First-principles data

ScInO3 (C2/m); optB86b-vdW (remark: doubtful: it includes the strain energy of another functional's geometry); formation energy -2.70 eV per atom
K5AuPBi (P63mc); revPBE; calculated bandgap energy 0.69 eV
InGa3As4 (R3m); MACE-MPA-0 (machine-learned potential); atomic volume 25.2 Å³/atom
Ni2GeSi (P21); DFT-PBEsol; lattice parameter a 4.581 Å; lattice parameter b 4.519 Å; cell parameter along the c axis 4.604 Å; crystallographic density Dx 7.601 g/cm3; mean nearest-neighbor separation 2.359 Å; β (conventional cell) 91.42 deg
Y3Al2BN6 (P3m1); HSE06@PBE; calculated direct band gap 2.854 eV
TiCrAlC (P3m1), +1.5% uniaxial strain along [0001]; DFT-PBEsol; mean ε_trans -0.312 %
YGa2AlN4 (P2/m); DFT (LDA); atomic volume 10.3 Å³/atom
In3Sb (Pmm2), -1.2% biaxial strain in the (100) plane; DFT (LDA); longest In bond length in the first coordination shell 3.433 Å; strain perpendicular to the (100) plane 0.780 %
CoPt (Pm-3m); MACE-MPA-0 (machine-learned potential); formation energy 0.08 eV per atom; vs expt.: CoPt (P4/mmm): formation enthalpy -25 kJ/mol (thermochemical compilation)
Hf3Zr2N5 (R-3m), +2% biaxial strain in the (0001) plane, other dimensions held; DFT-PBE; density of electronic states g(E) within roughly 0.2 eV on either side of the Fermi level 0.343 states/eV per atom; mean in-plane normal stress in the tension-positive convention 10.80 GPa
Li2TaNbO6 (C2), -4.5% biaxial strain in the (001) plane; DFT-PBE (remark: doubtful); hole eff. mass (directional harmonic avg.) 1.477 m_0
Si3Ge3N8 (R3); DFT-PBEsol (remark: doubtful); hole eff. mass (directional harmonic avg.) 1.486 m_0
Nb6AsP5 (Imm2), +2.4% uniaxial strain along [010]; DFT-PBEsol; atomic volume 15.9 Å³/atom
w-boron nitride (P63mc); DFT-PBEsol; crystallographic density Dx 3.507 g/cm3; mean nearest-neighbor separation 1.559 Å; lattice parameter a 2.541 Å; cell parameter along the c axis 4.203 Å; average of the 4 shortest interatomic distances from the B site 1.563 Å; vs expt.: density 3.48 g/cm³ (wurtzite, 300 K), a = 2.55, c = 4.213 Å (w-BN, 298 K, X-ray structural analysis)
orthorhombic TiNiSi, -1.5% biaxial strain in the (001) plane; AM05; density of electronic states g(E) within roughly 0.4 eV on either side of the Fermi level 0.505 states/eV per atom; E_strained − E_unstrained 6.251 meV per atom; mean in-plane normal stress in the tension-positive convention -5.483 GPa
GaAlP2 (R3m); DFT (LDA); formation energy -0.50 eV per atom